DFT results

[DFT-PBEsol] AlHfPd2 (space group P4/mmm): lowest optical phonon at the zone centre (negative if imaginary) = 109.8 cm⁻¹
[MACE-MPA-0 (machine-learned potential)] SrErAu2Ga2 (space group #164): energy of formation = -0.75 eV/atom
[HSE12+SOC] In4Ga3Sb2As5 (space group #160): calculated smallest direct gap = 0.156 eV
[BEEF-vdW] Ag2InSnSb2 (space group #160), -2.25% uniaxial strain along [0001], other dimensions held: calculated band gap = 0.00 eV
[rVV10] Mg2Al2S3Te2 (space group #164): mean electron mass = 0.34 m_e
[LDA+SOC] K2SrSnS4 (space group I-42m): calculated band gap = 2.17 eV
[DFT-PBEsol] Ti4NbMo3N4 (space group #107): calculated band gap = 0.00 eV
[DFT (LDA)] MgBr2 (space group R-3m): calculated band gap = 4.19 eV; vs experimental value: MgBr2 (P-3m1): band gap 8.2 eV
[r²SCAN+rVV10+SOC] Cs2ThCl4IBr (space group #8): energy of formation = -2.40 eV/atom
[DFT-PBEsol] Pb2CdSnS4 (space group #166), on the lattice of Pb2CdSnSe4: lowest optical phonon at the zone centre (negative if imaginary) = -66.37 cm⁻¹
[DFT-HSE06] D022 Pd3In, +2% biaxial strain in the (110) plane: lowest optical phonon at the zone centre (negative if imaginary) = 124.9 cm⁻¹
[rev-vdW-DF2] Hf2ZrS2Se4 (space group #12), -1% biaxial strain in the (001) plane: energy relative to the unstrained cell = 1.169 meV/atom, mean in-plane stress, positive in tension = -0.797 GPa
[DFT-HSE06] Ge3Si6C (space group #8): calculated band gap = 0.58 eV
[r²SCAN+rVV10] magnesium dicarbide (space group #136) (remark: without LO-TO splitting): top optical phonon = 1975 cm-1
[vdW-DF-cx] Ti3ReNi2 (space group #123) (remark: without LO-TO splitting): top optical phonon = 306 cm-1
[DFT-PBEsol] In2CoNiSb2 (space group #160), -1% biaxial strain in the (10-10) plane: lowest optical phonon at the zone centre (negative if imaginary) = 75.35 cm⁻¹
[WC] K2NiF4-type Ba2ZrO4, -1% uniaxial strain along [100]: volume = 16.6 Å³/atom; vs experimental value: unstrained Ba2ZrO4 (I4/mmm): volume 17.16 Å³/atom (diffraction)
[mBEEF] CdZn4Se4Te (space group Imm2): calculated band gap = 1.22 eV
[DFT-r2SCAN] Cd4S3Se (space group #139), -2% uniaxial strain along [100]: calculated band gap = 0.34 eV
[SCAN] BaCa2As2 (space group #164) (remark: doubtful: it includes the strain energy of another functional's geometry): energy of formation = -1.37 eV/atom
[DFT (LDA)] YZn2 (space group P-62m): density of states within about 0.2 eV of the Fermi level = 0.836 states/eV per atom
[DFT-r2SCAN] GeN (space group #58): lowest optical phonon at the zone centre (negative if imaginary) = 69.26 cm⁻¹, mean electronic relative permittivity = 6.059, long-wavelength refractive index (mean over directions) = 2.462
[DFT-HSE06] CdMgS2 (space group Pmn21), -2.4% uniaxial strain along [001]: calculated smallest direct gap = 3.094 eV
[PBEsol+SOC] TiRuAl2 (space group #225), on the lattice of TiAgAl2: density of states within about 0.2 eV of the Fermi level = 1.184 states/eV per atom, largest spin moment on one atom = 0.373 μB, largest orbital moment on one atom, in size = 0.012 μB